- NiPdFe in I4mm, No. 107, (100) slab, 3.9-Å-thick slab: DFT-PBEsol mean NN distance 2.398 Å, vertical distance between the film's topmost and bottommost nuclei 2.806 Å, shortest interatomic distance 2.244 Å
- Cu2YSb2S2O4 in I4/mmm, No. 139, neutral antimony vacancy, 44-atom supercell: r²SCAN+D3(BJ)-ATM+SOC DOS within ~0.4 eV of E_F 0.354 states/eV per atom
- Nb2O5 in C2/m, Ca substituting for Nb, 1 in 8: r²SCAN+rVV10 (remark: doubtful: it relaxed to a cell whose proportions differ from the given one's by over 8%) cell spin magnetic moment 1 μB, highest spin moment of any atom 0.530 μB
- Pd4Sc3Mg2, (0001) slab, ca. 9 Å thick, in the ordered crystal's own setting, outermost Sc sites occupied by Y: DFT-HSE06 calculated energy band gap 0.00 eV
- ordered Sc3Hf1.5Ti0.5N4 in Cm, No. 8: MACE-MPA-0 (machine-learned potential) isotropic aggregate V_S 3.459 km/s, Debye temperature derived from elastic moduli 491.2 K
- GaNiPtSc in P6_3mc, No. 186, (10-10) slab, 3.6-Å-thick slab: DFT-HSE06 calculated energy band gap 0.00 eV
- AgCoBa2N in P4/mmm, No. 123, substitutional chlorine on the nitrogen site, substituted fraction x = 1/6: DFT-r2SCAN lattice constant a 5.837 Å, unit-cell edge length c 3.648 Å, average bond length at the dopant site (2 nearest neighbors) 2.207 Å, change in cell volume per atom 4.859 %
- InSbS in Cm, No. 8, 2D sheet, layer count 1: HSE12 (remark: doubtful) conduction band minimum below the vacuum level 5.08 eV
- double perovskite NiMnLa2O6 in P2_1/c, No. 14, neutral oxygen vacancy (site 1 of 3), 40-atom supercell: CAM-B3LYP calculated widest band gap in the vicinity of the Fermi level 4.187 eV, calculated energy separation between the highest filled and lowest empty states 4.187 eV, cell spin magnetic moment 20 μB, highest spin moment of any atom 3.328 μB; vs measured: undoped NiMnLa2O6 (P21/c): band gap 1.4 eV
- Ni3Pd2Mn2Fe in P2/m, No. 10: DFT-r2SCAN (remark: not the ground state) polycrystalline longitudinal sound velocity 5.128 km/s, isotropic aggregate V_S 2.531 km/s, Debye temperature derived from elastic moduli 360.0 K
- B11 AuTi in P4/nmm, No. 129, substitutional germanium on the titanium site, substituted fraction x = 1/16: DFT-PBEsol DOS within ~0.4 eV of E_F 0.588 states/eV per atom
- PtY3 in Pnma, No. 62, (001) slab, 9.7-Å-thick slab: r²SCAN+rVV10 E_surf 1.38 J/m2
- Cu5Ru in C2/m, No. 12: DFT-r2SCAN DOS within ~0.2 eV of E_F 0.450 states/eV per atom
- Mo3Si4C7 in R3m, No. 160: PET-OMat-S (machine-learned potential) Voigt–Reuss–Hill shear modulus 81.88 GPa, isotropic Young's modulus in the Voigt–Reuss–Hill (VRH) scheme 216.9 GPa, single-crystal elastic constant C11 328.6 GPa, single-crystal elastic constant C12 136.4 GPa, single-crystal elastic constant C13 124.9 GPa, single-crystal elastic constant C33 439.0 GPa
- PtBa3O4 in I4/mmm, No. 139, substitutional lithium on the platinum site, substituted fraction x = 1/4: DFT-r2SCAN lattice constant a 6.388 Å, unit-cell edge length c 7.152 Å, average bond length at the dopant site (4 nearest neighbors) 2.044 Å, change in cell volume per atom 0.168 %
- CuCaP2 in Cmcm, No. 63: DFT-HSE06 (remark: doubtful: it includes the strain energy of another functional's geometry) ΔH_f -0.59 eV atom⁻¹
- ordered Ge0.5625Si0.4375 in P3m1, No. 156, substitutional antimony on the germanium site (site 6 of 9), substituted fraction x = 1/27: DFT-PBEsol ΔE_sub 0.90 eV
- Cu3AsS4 in P-43m, No. 215, substitutional antimony on the sulfur site, substituted fraction x = 1/16: DFT-PBEsol DOS within ~0.4 eV of E_F 0.411 states/eV per atom
- Fe3N2 in Pnma: DFT-HSE06 net magnetization 1.96 Bohr magnetons per atom
- Zn6Zr5Y in Immm, No. 71, neutral zirconium vacancy (site 1 of 3), vs. pure elements, 24 atoms/cell: DFT-HSE06 (remark: doubtful: it includes the strain energy of another functional's geometry) energy of formation 1.99 eV
- ZnRh2Nb in I4/mmm, No. 139: PET-MAD-S 1.6 (machine-learned potential) (remark: doubtful: it relaxed to a cell whose proportions differ from the given one's by over 8%) volume per atom 14.7 Å^3/atom
- MgLa2 in P4/mmm, (110) surface, 5.3 Å film: DFT-HSE06 work function 3.04 eV
- CrMoW in P3m1, No. 156, (11-20) slab, 6.5-Å-thick slab: DFT-r2SCAN mean NN distance 2.567 Å, vertical distance between the film's topmost and bottommost nuclei 4.320 Å, shortest interatomic distance 2.524 Å
- divanadium nitride (V2N) in P4_2/mnm, No. 136: DFT-PBEsol volume per atom 10.4 Å^3/atom
- Al3PAs2 in Cmc2_1, No. 36: DFT-HSE06 volume per atom 22.0 Å^3/atom
- ZrCoPt2 in I4/mmm, (100) surface, 7.8 Å film: AM05 net magnetization 0.32 Bohr magnetons per atom
- VIrCuGa, (110) film, about 10 Å thick: BLYP work function 4.19 eV
- Ga3RhLa in I4mm, No. 107: SCAN+rVV10 DOS within ~0.2 eV of E_F 0.563 states/eV per atom
- Al2Ga2In2AsSb5 in P1, No. 1: DFT-r2SCAN ΔH_f -0.26 eV atom⁻¹
- AlGa8Ni6 in R-3, No. 148: MACE-MPA-0 (machine-learned potential) single-crystal elastic constant C44 60.66 GPa, Hill-averaged Poisson ratio 0.273, polycrystalline longitudinal sound velocity 5.421 km/s, isotropic aggregate V_S 3.030 km/s, Debye temperature derived from elastic moduli 415.4 K
- GaInZnPd4Sc in Immm, No. 71: MACE-MPA-0 (machine-learned potential) (remark: doubtful: it relaxed to a cell whose proportions differ from the given one's by over 8%) Voigt–Reuss–Hill shear modulus 26.88 GPa, isotropic Young's modulus in the Voigt–Reuss–Hill (VRH) scheme 74.76 GPa, highest phonon frequency at q = 0 for the cell used in the calculation 225.4 cm⁻¹, ΔE_mix vs. Immm ScPd4ZnGa2 and Immm ScPd4ZnIn2 8.372 meV/atom, Hill-averaged Poisson ratio 0.390, polycrystalline longitudinal sound velocity 4.036 km/s
- Al6C3N2 in R-3m, P substituting for C (4-fold site), 1 in 12: DFT-PBEsol (remark: doubtful) cell spin magnetic moment 0.117 μB, highest spin moment of any atom 0.002 μB